Calculated properties

- Ni3 Sb1 [P6₃/mmc], at 20 GPa: MS1 volume 11.4 Å^3/atom; vs expt.: Ni3 Sb1 (Pmmn) at ambient pressure: volume = 13.02 Å³/atom (diffraction)
- Ag2 Ba1 Hf1 Se4 [I222]: HSE06 calculated minimum direct energy gap 2.030 eV
- Mg1 Pt1 Rh6 [C2/m], on the lattice of MgRh6Ni: PBEsol average nearest-neighbor distance ⟨dNN⟩ 2.654 angstrom, mean distance between the platinum site and the 12 closest atoms 2.674 angstrom
- Ba2 O6 Ru1 Ti1 [P4/mmm]: r2SCAN E_form -2.70 eV per atom
- Ga1 Ge1 Te3 [P-31m]: vdW-DF2 (remark: doubtful: it includes the strain energy of another functional's geometry) E_form 0.03 eV per atom
- Al1 Co2 Ga2 [P-3m1], on the lattice of Co2AlSi2: MACE-MPA-0 (machine-learned potential) polycrystalline shear modulus in the Voigt-Reuss-Hill approximation 76.91 GPa, VRH Young's modulus 206.9 GPa, elastic stiffness constant C11 312.6 GPa, elastic stiffness constant C12 159.9 GPa, elastic stiffness constant C13 146.0 GPa, elastic stiffness constant C33 504.7 GPa
- C2 Cr1 N3 Ti4 [R3m]: HSE06 total magnetic moment per atom 0.24 μ_B/atom
- Ba3 Cu2 P4 [C2/m]: PET-OMat-S (machine-learned potential) polycrystalline shear modulus in the Voigt-Reuss-Hill approximation 34.94 GPa, VRH Young's modulus 86.22 GPa, ν_VRH 0.234, longitudinal wave velocity of the polycrystalline aggregate 4.412 km/s, vt (polycrystal) 2.601 km/s, elastic-constant Debye temperature TD 298.8 K
- ordered HfBr₂.₅Cl₀.₅ [Amm2]: PBEsol (remark: doubtful: it includes the strain energy of another functional's geometry) E_form -1.59 eV per atom
- Ag1 Cu1 Ga1 In1 Se4 [I-4], +2% biaxial strain in the (100) plane: PBEsol calculated energy gap 0.00 eV
- Cu6 Ti1 Y1 [Pmm2]: SevenNet-l3i5 (machine-learned potential) bulk modulus B0 101 GPa
- Pb1 Sb3 [R-3m]: MS2 E_form 0.03 eV per atom
- Sc3Ag3VTe8 [R-3m], at 3 GPa: r2SCAN electronic DOS in a window of about ±0.4 eV centered on the Fermi energy 0.327 states/eV per atom, spin polarization around the Fermi energy 42.56 %, largest local spin magnetic moment μ_spin 1.899 Bohr magnetons
- Ti4TaAl5 [P4/mmm]: r2SCAN+rVV10 (remark: doubtful: it includes the strain energy of another functional's geometry) E_form -0.42 eV per atom
- Ag1 Bi2 La1 Li2 [P-3m1]: PBEsol calculated energy gap 0.00 eV
- Cr1 Mn1 Se4 [C2/m]: rev-vdW-DF2 E_form -0.46 eV per atom
- Mo1 Ta7 [R-3m]: LDA electronic DOS in a window of about ±0.2 eV centered on the Fermi energy 1.139 states/eV per atom
- PbHg3SSe3 [P3m1], -3% biaxial strain in the (0001) plane: vdW-DF3-opt2 volume 30.0 Å^3/atom
- Au3 Mg1 [I4/mmm], +2% uniaxial strain along [001]: r2SCAN cell length a 4.060 angstrom, c-axis length 8.421 angstrom, crystallographic density Dx 14.72 g/cm^3, average nearest-neighbor distance ⟨dNN⟩ 2.871 angstrom, distance from magnesium to the closest atom in its first coordination shell 2.871 angstrom, largest Mg–ligand distance in the first coordination shell 2.924 angstrom
- Ba2 Bi2 O7 [C2/m]: HSE06 calculated energy gap 2.65 eV
- Ga1 K1 Te2 [I-42d]: HSE06 E_form -0.79 eV per atom
- Cs2SiH6 [Fm-3m], +2% uniaxial strain along [001]: LDA volume 15.4 Å^3/atom
- C₄H₁₀N₄S₂ [P2₁/c]: r2SCAN+D3(BJ)-ATM average electron effective mass 1.20 m₀
- Pb6 S1 Se6 Sn1 [R3m]: r2SCAN volume 28.7 Å^3/atom